First-principles data

Within SevenNet-0 (machine-learned potential), MnFeNi6 [P4/mmm] is found to have a bulk modulus of 172 GPa.
Within LDA, ScInAl2As4 [P3m1] ((0001) plane strained biaxially by +0.75%) is found to have a mean electron mass of 0.87 electron masses.
BaAg2Se2 [I4/mmm] was studied in PBE+D3, where its volume equals 24.5 Å³ per atom.
TiCoNiSi6 [P3m1] (+1% uniaxial deformation along [1-100]) was studied in PBEsol, where its lattice constant a equals 3.684 Å, its lattice constant c equals 10.73 Å, its density equals 4.433 g/cm³, its mean distance to the nearest neighbour equals 2.315 Å, its shortest distance from Ti to its first shell of neighbours equals 2.586 Å and its longest distance from Ti to its first shell of neighbours equals 2.831 Å.
Within LDA, Mg3S2Te [P3m1] is found to have a volume of 25.1 Å³ per atom.
TiNbCu2 [P4mm] (on the lattice of TiMoCu2) was studied in r²SCAN, where its density of states within about 0.2 eV of the Fermi level equals 0.544 states/eV per atom and its mean Fermi velocity equals 3.510 10⁵ m/s.
Within MS2, Si2GeSn [P-4m2] (+2% biaxial strain in the (001) plane) is found to have a volume of 24.7 Å³ per atom.
Experiment gives unstrained Mg2Ni (P6222) a volume of 17.17 Å³/atom (diffraction). hexagonal Mg2Ni [P6222] ((10-10) plane strained biaxially by +1.2%) was studied in PET-OMAD-S (machine-learned potential), where its volume equals 16.9 Å³ per atom.
Within GLLB-SC, AuAlCl4 [C2/m] is found to have a mean electron mass of 0.63 electron masses.
ordered Sb2S1.5Se1.5 [Pm] ((001) plane strained biaxially by -1.2%) was studied in PET-OMAD-S+D3(BJ) (machine-learned potential), where its energy relative to the unstrained cell equals 2.029 meV/atom and its mean in-plane stress, positive in tension equals -1.197 GPa.
Within r²SCAN, NaBaZrBiO6 [P4/nmm] (-1% uniaxial deformation along [110]) is found to have an energy relative to the unstrained cell of 1.372 meV/atom and a uniaxial stress, positive in tension of -2.838 GPa.
Experiment gives GaTe0.5Se0.5 (alloy, monoclinic, C2/m) a band gap of 1.8 eV (nanostructure, photoluminescence). Ga2TeSe [P3m1] was studied in HSE06@PBE, where its theoretical smallest direct gap equals 0.978 eV.
Within vdW-DF2, BaSrTiRuO6 [P4mm] ((110) plane strained biaxially by -0.75%) (remark: doubtful) is found to have a spin polarisation near the Fermi level of 10.14 % and a largest spin moment on one atom of 0.258 μB.
WGeSi [Cmmm] ((001) plane strained biaxially by +1.2%) was studied in PBEsol, where its theoretical band gap equals 0.00 eV.
Within PET-OMat-S (machine-learned potential), ordered PdGe0.25Si0.75 [Cmc21] is found to have an energy of formation of -0.50 eV per atom.
Within MACE-MPA-0 (machine-learned potential), CuNi3In2 [P-6m2] is found to have an elastic constant C44 of 33.90 GPa.
Within PBEsol, CaMgSnO4 [I4mm] is found to have a mean electron mass of 0.31 electron masses.
MoMnB2 [I41md] was studied in MACE-MPA-0 (machine-learned potential), where its elastic constant C44 equals 186.5 GPa.
Experimentally, PbTiO3 (macedonite, P4mm) has a formation enthalpy of -1198.7 kJ/mol (298.15 K). Within r²SCAN, cubic perovskite lead(II) titanate (optimized from Pm-3m input geometry) is found to have an energy of formation of -2.56 eV per atom.
Within PBEsol, Ag4AsCl [R-3m] is found to have an energy of formation of 0.07 eV per atom.
Measurements on SnSe2 (P-3m1) find a volume of 25.73 Å³/atom (diffraction). Within MACE-MPA-0 (machine-learned potential), SnSe2 (stannic selenide) [Fd-3m] is found to have a volume of 27.9 Å³ per atom.
Within PET-OMAD-S (machine-learned potential), epsilon-Fe2N-type tungsten hemicarbide (+3% (0001) biaxial strain, out-of-plane dimension fixed) is found to have an energy relative to the unstrained cell of 43.54 meV/atom and a mean in-plane stress, positive in tension of 17.59 GPa.
Within HSE06, In2GaP3 [P3m1] is found to have a theoretical smallest direct gap of 1.393 eV.
alpha-zirconium was studied in revTPSS, where its density of states within about 0.2 eV of the Fermi level equals 0.991 states/eV per atom.